PBEsol+D3(BJ) run on MgCdZn2O4 [P3m1], (11-20) surface, 6.7 Å film (remark: doubtful: it includes the strain energy of another functional's geometry) finished: surface energy per unit area = 1.36 J/m2
PBEsol run on MoIr3 [Pm-3m], (111) surface, 4.4 Å film finished: mean distance to the closest neighbouring atom = 2.570 Å, film thickness t from the outermost nuclear positions = 2.082 Å, min. internuclear distance = 2.570 Å
HSE06@PBE run on tantalum pentoxide (Ta2O5) [Cmmm, no. 65] finished: theoretical bandgap energy = 3.98 eV [experiment: Ta2O5 (phase not stated): band gap 4.0 eV (approximate)]
PBEsol run on Hg4Cd4TeS3Se4 [R3m, no. 160] finished: enthalpy of mixing ΔH_mix from the R3m end members CdHgSSe and CdHgTeSe = 7.109 meV atom⁻¹
PET-MAD-S 1.6 (machine-learned potential) run on LuCu5 [I-4m2], Zr substituting for Lu, under -2% of biaxial strain in the (001) plane, 1 in 4 finished: energy of substitution = 0.20 eV
PBE run on monoclinic Cr3Se4(0 0 1) slab, 5.7 Å thick finished: near-Fermi-level density of states (DOS, window half-width ≈ 0.2 eV) = 0.896 states/eV per atom, degree of spin polarisation around EF = 18.77 %, highest spin magnetic moment among all atomic sites = 2.286 μ_B
PET-OMat-S+D3(BJ) (machine-learned potential) run on Mo2SSe3 [P2/m] finished: volume = 19.2 Å³ per atom
PBE run on TaCu2LaBa2O8 [P4/mmm, no. 123] finished: near-Fermi-level density of states (DOS, window half-width ≈ 0.4 eV) = 0.158 states/eV per atom
r2SCAN run on InAlPBi [Pm, no. 6] finished: cell length a = 6.164 Å, cell parameter along the b axis = 4.294 Å, lattice constant c = 8.612 Å
r2SCAN+D3(BJ) run on MoW3S4Te4 [Pm, no. 6] finished: near-Fermi-level density of states (DOS, window half-width ≈ 0.4 eV) = 0.272 states/eV per atom
PBEsol run on MoFeSi2(0 0 1) slab [P21, no. 4], 14.0 Å thick finished: near-Fermi-level density of states (DOS, window half-width ≈ 0.2 eV) = 0.871 states/eV per atom, degree of spin polarisation around EF = -8.36 %, highest spin magnetic moment among all atomic sites = 1.369 μ_B
PBEsol run on nickel carbide (Ni3C) [R-3c, no. 167] finished: cell length a = 4.531 Å, lattice constant c = 12.80 Å [experiment: a = 4.553, c = 12.92 Å (rhombohedral, hexagonal axes)]
PW91 run on Zn2SSe [Pmc21, no. 26] finished: ΔHf = -0.75 eV atom⁻¹
PBEsol run on AuNiMn2Sb2 [R3m, no. 160], neutral Sb-on-Au antisite defect, simulation box of 24 atoms finished: average displacement of first-nearest-neighbor atoms away from the defect site = 0.075 Å, largest displacement of a host atom = 2.680 Å
PW91 run on potassium (K), (001)-oriented slab, ~8 Å thick finished: WF = 2.14 eV
PBEsol run on LiNbO3-type zinc metagermanate finished: volume = 9.6 Å³ per atom
r2SCAN run on fluorite-type lutetium dihydride(1 1 0) slab [Fm-3m, no. 225], 7.0 Å thick (remark: doubtful: it includes the strain energy of another functional's geometry) finished: surface energy per unit area = 1.36 J/m2
PBE run on InCu2AlO4 [P-3m1, no. 164] finished: theoretical Eg^dir = 1.218 eV
PBE0@PBE run on beta-Si3N4 [P63/m], (0001) surface, 5.8 Å film finished: theoretical Eg^dir = 4.468 eV [experiment: bulk Si3N4 (cubic spinel, Fd-3m): band gap 4.8 eV (powder, soft X-ray absorption and emission spectroscopy)]
PET-MAD-S 1.6 (machine-learned potential) run on GaIn4BP3As3 [Cm, no. 8] finished: volume = 23.2 Å³ per atom
LDA run on WSSe [R3m, no. 160], ultrathin sheet, 3-layer-thick film (remark: doubtful) finished: CBM depth below vacuum = 3.56 eV
PBEsol run on MgZnO2 [R3m], (11-20) surface, 4.9 Å film finished: CBM depth below vacuum = 3.44 eV
PBEsol run on Li3Cl2I [I4/mmm], (110) surface, 8.2 Å film finished: theoretical bandgap energy = 4.90 eV
HSE06@PBE run on ZnCd2S2Se(1 0 0) slab [I-4m2, no. 119], 4.1 Å thick finished: CBM depth below vacuum = 3.42 eV